Mo3S4Se2, Te-for-S substitution (TeS) (site 4 of 4) in a sheet, substitution level 1/12 / PBE (remark: doubtful) / EA 3.9 eV
Cs2SnBrCl5 in No. 107, (100) surface, 14.8 Å thick layer / HSE06 / EA 4.3 eV
In2TeSe, sheet / PBEsol (remark: doubtful: it includes the strain energy of another functional's geometry) / E_mix (reference: InSe and InTe sheets of the same type) 2.462 meV per atom
wurtzite boron nitride, (10-10) surface, 8.9 Å thick layer / LDA (remark: doubtful: it includes the strain energy of another functional's geometry) / surface energy 2.5 J m⁻²
cobalt(II) telluride in No. 194, (11-20) surface, 5.9 Å thick layer / PBEsol (remark: doubtful: it includes the strain energy of another functional's geometry) / surface energy 0.9 J m⁻²
VSnO4 in No. 65, neutral O vacancy (Vac_O) (next to 1 Sn and 2 V), periodic cell with 24 atoms / LDA (remark: doubtful) / DOS within ~0.4 eV of EF 0.475 states/eV per atom
TiPtSiGe in No. 31 / PBE / cell volume per atom 16 Å3/atom
rosiaite (lead metaantimonate), (11-20) surface, 8.1 Å thick layer / PBE / surface energy 0.9 J m⁻²
AgCuNiSn in No. 216, (110) surface, 8.9 Å thick layer / PBEsol / DOS within ~0.2 eV of EF 0.458 states/eV per atom
Hf3C2N in No. 139, W-for-Hf substitution (WHf) (next to 2 C and 4 N), substitution level 1/15 / revTPSS (remark: doubtful: it includes the strain energy of another functional's geometry) / substitutional energy 3.4 eV
niobium in No. 139, neutral native Nb interstitial (Nb_i), +1.5% biaxial strain in the (001) plane, 32-atom supercell / r2SCAN+D3(BJ) / DOS within ~0.4 eV of EF 1.032 states/eV per atom
Ga2TeSe in R3m, sheet, 1 layer / PBE0@PBE / theoretical minimum direct energy gap 2.649 eV [measured: GaTe0.5Se0.5 (alloy, monoclinic, C2/m): band gap = 1.8 eV (nanostructure, photoluminescence)]
Ta3Al5 in No. 47 / r²SCAN / DOS within ~0.4 eV of EF 0.441 states/eV per atom
Zn3F2Br4 in I4/mmm / PBEsol / cell volume per atom 24 Å3/atom
SnSi2Ge3 in P3m1 / PBEsol (remark: doubtful) / DOS within ~0.2 eV of EF 0.052 states/eV per atom
HfSnS2Se2 in Pm, sheet, 2 layers / PBE+D3(BJ) / mean nearest-neighbour (NN) spacing 2.582 Å / out-of-plane distance between the outermost atoms 9.101 Å / average spacing between neighboring layers 6.003 Å
In3ScAl2N6 in No. 157, Hg-for-In substitution (HgIn), substitution level 1/9 / r²SCAN / theoretical largest eigenvalue gap in the neighborhood of the Fermi level 1.142 eV / theoretical energy gap between occupied and unoccupied states 0.000 eV
Hf3ZrMoWN6 in No. 146, neutral Hf vacancy (VHf) (site 2 of 3), 48-atom host supercell, chemical potentials taken from the elemental phases / r²SCAN (remark: doubtful: the cell's symmetry or starting geometry may have kept it from a lower structure) / energy of formation 1.4 eV
SiGeO4 in No. 186 / PBE (remark: doubtful: the cell and its end members may not have kept one structure) / ΔE_mix vs. P63/mmc SiO2 and P63/mmc GeO2 5.622 meV per atom
Ti2CN in P-3m1, (10-10) surface, 7.8 Å film / AM05 (remark: doubtful: it includes the strain energy of another functional's geometry) / surface energy 2.7 J m⁻²
nickel monoaluminide, (110) slab, roughly 14 angstroms thick / PBEsol / DOS within ~0.2 eV of EF 0.512 states/eV per atom
Ta2NbN3 in Amm2 / MACE-MPA-0 (machine-learned potential) / ΔEf -1.1 eV atom⁻¹
NbW3O8 in No. 21 / LDA / cell volume per atom 11 Å3/atom
Ga3Al2AsSb4 in No. 44 / PBEsol / ΔEf -0.1 eV atom⁻¹
TiSnS2Se2 in No. 12, ultrathin sheet, number of layers: 1 / PBE+D3(BJ) / ΔEf -0.7 eV atom⁻¹
InGa5Se3S3, ultrathin sheet / RPBE (remark: doubtful) / ionization energy 5.8 eV
YInN2 in No. 123, (110) surface, 9.6 Å thick layer / PBE (remark: doubtful) / DOS within ~0.2 eV of EF 0.060 states/eV per atom
Si3CGe2 in No. 119, Al-for-Si substitution (AlSi) (next to 4 Ge), 6.67% Al doping / WC / DOS within ~0.4 eV of EF 0.183 states/eV per atom
B4N3P in R-3m, sheet, 1 layer / HSE06@PBE (remark: doubtful) / ionization energy 6.6 eV
rock-salt HfN in Fm-3m / r²SCAN / cell volume per atom 12 Å3/atom [measured: volume = 11.53 Å³/atom (diffraction)]
Nb2MoReS8 in No. 25, neutral Nb vacancy (VNb) (site 2 of 2), periodic cell with 24 atoms / LDA / DOS within ~0.4 eV of EF 0.574 states/eV per atom
gallium arsenide in No. 166, (0001) surface, 20.0 Å thick layer / r²SCAN / mean nearest-neighbour (NN) spacing 2.464 Å / film thickness (nucleus to nucleus) 17.60 Å / minimum interatomic distance 2.459 Å